Simulation summary

BiNbO4 in Pmn21
functional: HSE06@PBE
calculated Eg: 4.81 eV
experiment: BiNbO4 (Pnna): optical gap 3.08 eV (at an unstated temperature, by diffuse reflectance, on a polycrystal)

CuGaSeTe in I212121
functional: DFT (r2SCAN)
calculated Eg: 0.54 eV
experiment: CuGaSeTe (I-42d): band gap 1.4 eV (film, optical transmittance and reflectance)

Mg2ZrSnO6 in Fm-3m
functional: HSE06@PBE
calculated Eg: 2.41 eV

Mg2MoN2Br in P-6m2
functional: revPBE
calculated Eg: 0.00 eV

TiSiC2 in P3m1, under uniaxial strain of +4.5% in the [1-100] direction
functional: GW (G0W0@PBE)
calculated Eg: 1.49 eV

InGaPSb in R3m
functional: revTPSS
calculated Eg: 0.00 eV

Pb2HgSe2Te in Immm
functional: hybrid DFT (HSE06)
calculated Eg: 0.00 eV

B20 ruthenium monosilicide
functional: DFT (r2SCAN)
calculated Eg: 0.29 eV
experiment: band gap 0.31 eV (activated resistivity)

ZrAlB4 in Pmmm, +1% (001) biaxial strain
functional: DFT (PBEsol)
calculated Eg: 0.00 eV

SbS2 in C2/c
functional: HSE06@PBE
calculated Eg: 0.93 eV

HfZr2GeO8 in Amm2, under 1.5 GPa pressure
functional: DFT (LDA)
calculated Eg: 2.57 eV

Ru3IrO8 in C2/m, -0.75% (001) biaxial strain
functional: DFT (r2SCAN)
calculated Eg: 0.00 eV

SrTiO3 in P4mm
functional: GW (G0W0@LDA)
calculated Eg: 3.44 eV
experiment: SrTiO3 (perovskite): band gap 3.2 eV (indirect, approximate)

Li2CdZnF6 in R3, +2.4% uniaxial strain along [11-20]
functional: DFT (PBEsol)
calculated Eg: 3.76 eV

BiCuSeO in P4/nmm, under 16 GPa pressure
functional: DFT (PBE)
calculated Eg: 0.61 eV
experiment: BiCuSeO (ZrSiCuAs type, P4/nmm) at ambient pressure: band gap 0.8 eV (approximate)

La2GeBr2 in R-3m, at the lattice parameters of La2GeI2
functional: LDA (VWN)
calculated Eg: 0.49 eV

Ta3VO10 in Pm, under 10 GPa pressure
functional: hybrid DFT (HSE06)
calculated Eg: 3.03 eV

Ti2VMoSi8 in C222, +4.5% shear strain between [100] and [001]
functional: DFT (LDA)
calculated Eg: 0.00 eV

hafnium dioxide in P4_2/mnm, at the lattice parameters of WO2
functional: hybrid DFT (HSE06)
calculated Eg: 3.68 eV
experiment: unstrained HfO2 (phase not stated): band gap 5.8 eV (approximate)

Li2TaNbO6 in R3, under 8 GPa pressure
functional: GW (G0W0@PBE)
calculated Eg: 5.23 eV

ordered MgS0.5Se0.5 in P3m1
functional: GW (G0W0@PBE)
calculated Eg: 4.47 eV

CuInSSe in Cc
functional: PBE+U
calculated Eg: 0.32 eV
experiment: CuInSSe (alloy, I-42d): band gap 1.2 eV

B2 cobalt monoaluminide in Pm-3m, +2.25% [001] uniaxial strain, lateral dimensions fixed
functional: WC
calculated Eg: 0.00 eV
experiment: unstrained CoAl (Pm-3m): band gap 0 eV (metallic, no gap)

Al2SeS, sheet
functional: HSE06@PBE
calculated Eg: 2.83 eV